Simulation summary

SevenNet-l3i5 (machine-learned potential) gives TaSbS5 (I4mm) (remark: without LO-TO splitting) an ω_max(Γ) of 499 cm⁻¹.

SevenNet-l3i5+D3(BJ) (machine-learned potential) gives Ca2O6TiZr (Amm2, #38) (remark: without LO-TO splitting) an ω_max(Γ) of 790 cm⁻¹.

SevenNet-0 (machine-learned potential) gives BiO6Sr2Ta (P4/mmm, #123) (remark: without LO-TO splitting) an ω_max(Γ) of 730 cm⁻¹.

LDA predicts that c-boron nitride ([111] axis strained by +3%, remaining dimensions unchanged) (remark: without LO-TO splitting) has an ω_max(Γ) of 1067 cm⁻¹. In the lab, unstrained BN (zinc blende (cubic), F-43m) shows a highest zone-centre phonon of 1056 cm⁻¹ (Raman scattering).

CHGNet 0.3.0 (machine-learned potential) predicts that δ′-LiAl3 (Pm-3m) (-0.75% uniaxial strain along [111]) (remark: without LO-TO splitting) has an ω_max(Γ) of 340 cm⁻¹.

PET-MAD-S 1.6 (machine-learned potential) predicts that SeSnTeZn (P3m1, #156) (remark: without LO-TO splitting) has an ω_max(Γ) of 196 cm⁻¹.

PET-MAD-S 1.6 (machine-learned potential) gives SnO2 (P42/nmc) (at 2 GPa) (remark: without LO-TO splitting) an ω_max(Γ) of 748 cm⁻¹. As measured, SnO2 (rutile, P42/mnm) at ambient pressure has a highest zone-centre phonon of 779.2 cm⁻¹ (powder, Raman).

PET-OMat-S+D3(BJ) (machine-learned potential) gives Ga4SSe2Te (P3m1, #156) (remark: without LO-TO splitting) an ω_max(Γ) of 308 cm⁻¹.

SevenNet-l3i5 (machine-learned potential) predicts that Co6FeRuSi8 (R3, #146) (remark: without LO-TO splitting) has an ω_max(Γ) of 435 cm⁻¹.

PET-OMat-S (machine-learned potential) gives CSiV2 (R-3m, #166) (lattice parameters set to Nb2CSi values) (remark: without LO-TO splitting) an ω_max(Γ) of 565 cm⁻¹.

MACE-MPA-0 (machine-learned potential) predicts that γ-molybdenum monocarbide (P-6m2, #187) (under uniaxial strain of -0.5% in the [0001] direction) (remark: without LO-TO splitting) has an ω_max(Γ) of 508 cm⁻¹.

MEAM (force field) gives rock-salt TiN (Fm-3m) (+0.75% biaxial strain in the (001) plane) (remark: without LO-TO splitting) an ω_max(Γ) of 492 cm⁻¹.

PET-MAD-S 1.6 (machine-learned potential) predicts that C4NbTa2Ti (R3m, #160) (remark: without LO-TO splitting) has an ω_max(Γ) of 651 cm⁻¹.

PBE gives zinc germanium nitride (R3m, #160) (+1.6% (0001) biaxial strain, out-of-plane dimension fixed) (remark: without LO-TO splitting) an ω_max(Γ) of 704 cm⁻¹. As measured, unstrained ZnGeN2 (Pna21) has a highest zone-centre phonon of 785.9 cm⁻¹ (single crystal, polarized micro-Raman).

CHGNet 0.3.0 (machine-learned potential) gives BiFe2O6Ti (R3, #146) (remark: without LO-TO splitting) an ω_max(Γ) of 587 cm⁻¹.

MACE-MPA-0+D3(BJ) (machine-learned potential) predicts that BAl2As2Sb (Cm) (remark: without LO-TO splitting) has an ω_max(Γ) of 441 cm⁻¹.